Calculated properties

Compound & Symmetry & Case & Functional & Atomic volume [Å³/atom] & lab value \\
\hline
cadmium molybdenum telluride (CdMoTe2) & No. 8 & - & r2SCAN+rVV10 & 30.4 & - \\
Al3Si4Sb3 & No. 44 & - & r2SCAN+rVV10 & 25.2 & - \\
CoHfSnO6 & P42nm & - & r2SCAN+U+rVV10 & 11.0 & - \\
Ga4VO8 & C2/m & - & r2SCAN+U & 11.0 & - \\
strontium calcium bismuth nitride (SrCa2BiN3) & No. 12 & - & r²SCAN & 21.2 & - \\
Na3Li2Fe3Zr2Ti2O15 & P321 & - & HSE06 & 11.2 & - \\
Hf2VN4 & C2/m & - & r2SCAN+rVV10 & 12.5 & - \\
Sc2Mn7 intermetallic & No. 1 & - & r²SCAN & 16.4 & - \\
Ta4N & P21/c & - & r²SCAN & 15.6 & - \\
sodium mercury oxide (NaHg2O2) & No. 2 & - & r²SCAN & 18.4 & - \\
Cs35Au36 & P-6m2 & - & r²SCAN & 40.9 & - \\
MgScHfTiO6 & No. 146 & - & r²SCAN & 11.2 & - \\
VWCr2 intermetallic & No. 65 & - & r²SCAN & 13.6 & - \\
platinum tungsten oxide (Pt2WO5) & No. 8 & - & r²SCAN & 13.7 & - \\
Ga2HfTe5 & P21/m & no spin & r2SCAN+rVV10 & 31.7 & - \\
La6Fe2Ga intermetallic & No. 71 & - & r²SCAN & 29.4 & - \\
AcAs & Pm-3m & - & r2SCAN+rVV10 & 28.6 & - \\
chromium nitride (Cr7N) & No. 129 & - & r²SCAN & 12.0 & - \\
ordered CsGe0.25Si0.75 & No. 218 & - & r²SCAN & 39.7 & - \\
PrTb2ScFe8Si4C4 & No. 15 & - & r²SCAN & 13.7 & - \\
nickel tungsten oxide (NiWO4) & No. 18 & - & r2SCAN+U & 10.8 & NiWO4 (P2/c): volume = 10.65 Å³/atom (diffraction) \\
SiP2N4S & No. 4 & - & r2SCAN+rVV10 & 12.8 & - \\
zinc tin oxide (ZnSnO) & No. 156 & - & r2SCAN+rVV10 & 16.8 & - \\
NiIrCu intermetallic & No. 129 & - & r²SCAN & 12.2 & - \\
FeAlGe2 & Cmce & - & r²SCAN & 15.4 & - \\
nickel iron oxide (NiFe2O4) & No. 12 & - & r2SCAN+U & 10.3 & - \\
AgMo(PO4)F2 & No. 19 & - & r2SCAN+U & 13.4 & - \\
TiP-type HfAs & No. 194 & - & r²SCAN & 19.8 & - \\
In2RuO5 & P-3m1 & - & r²SCAN & 12.7 & - \\
lanthanum magnesium platinum selenide (La2MgPtSe5) & No. 4 & - & r2SCAN+rVV10 & 24.3 & - \\
tungsten nickel phosphide (WNi3P5) & No. 11 & - & r2SCAN+rVV10 & 13.1 & - \\
indium tungsten oxide (In4WO5) & No. 4 & - & r²SCAN & 16.1 & - \\